Q: What does r2SCAN give for CaTaWC (space group C2/m, no. 12)?
A: The average volume per atom is 20.5 Å³/atom.

Task: estimate the r2SCAN+rVV10 result for MoCrRh6 (space group P-6m2).
Answer: average volume per atom 13.7 Å³/atom

Task: estimate the r2SCAN result for KFeS2 (space group C2/c, no. 15).
Answer: average volume per atom 25.0 Å³/atom
Measurements on it find a volume of 24.80 Å³/atom (diffraction).

Q: What does r2SCAN give for TcAg2Zn (space group P4/nmm, no. 129)?
A: The average volume per atom is 17.0 Å³/atom.

Task: estimate the r2SCAN+U result for MgO (space group Pm-3n) (no spin).
Answer: average volume per atom 14.4 Å³/atom
As measured, MgO (Fm-3m) has a volume of 9.34 Å³/atom (diffraction).

Task: estimate the r2SCAN result for Mn2PtAl (space group Pm, no. 6).
Answer: average volume per atom 14.4 Å³/atom

Q: What does r2SCAN give for Ni5SiB2 (space group I4/mcm, no. 140)?
A: The average volume per atom is 9.3 Å³/atom.

Task: estimate the r2SCAN result for KMn2P2 (space group I4/mmm, no. 139).
Answer: average volume per atom 20.9 Å³/atom

Task: estimate the r2SCAN+rVV10 result for CoC (space group R-3m).
Answer: average volume per atom 10.3 Å³/atom

Q: What does r2SCAN give for CrGe4 (space group I4/mmm)?
A: The average volume per atom is 17.9 Å³/atom.

Q: What does r2SCAN give for TaVPt6 (space group P4/mmm, no. 123)?
A: The average volume per atom is 15.2 Å³/atom.

Q: What does r2SCAN give for Ti8C3N2 (space group C2/m)?
A: The average volume per atom is 12.0 Å³/atom.

Q: What does r2SCAN give for Mn2IrAl (space group Pnma)?
A: The average volume per atom is 13.8 Å³/atom.

Q: What does r2SCAN+rVV10 give for BiGeTe3 (space group P-31c, no. 163)?
A: The average volume per atom is 33.9 Å³/atom.

Task: estimate the r2SCAN result for Zr4TaWTc4C5 (space group P4mm, no. 99).
Answer: average volume per atom 13.3 Å³/atom

Q: What does r2SCAN+rVV10 give for In5As4P (space group R3m)?
A: The average volume per atom is 27.6 Å³/atom.

Task: estimate the r2SCAN+rVV10 result for MoAu3P2 (space group Cm, no. 8).
Answer: average volume per atom 16.1 Å³/atom

Task: estimate the r2SCAN+rVV10 result for Y2ZnNiSe5 (space group Pm, no. 6).
Answer: average volume per atom 24.1 Å³/atom

Task: estimate the r2SCAN result for WFeSi (space group Pnma, no. 62) (NM calculation).
Answer: average volume per atom 12.4 Å³/atom

Q: What does r2SCAN give for MgMnN2 (space group R-3m, no. 166) (NM calculation)?
A: The average volume per atom is 8.6 Å³/atom.

Q: What does r2SCAN give for LiBe3O2(BO3) (space group P21, no. 4)?
A: The average volume per atom is 7.4 Å³/atom.

Q: What does r2SCAN give for Ga2AlAs3 (space group Cc)?
A: The average volume per atom is 22.8 Å³/atom.

Task: estimate the r2SCAN+rVV10 result for Ti2Ni3Bi3 (space group P3112).
Answer: average volume per atom 19.3 Å³/atom

Task: estimate the HSE06 result for V5Tc5O24 (space group C2, no. 5).
Answer: average volume per atom 16.3 Å³/atom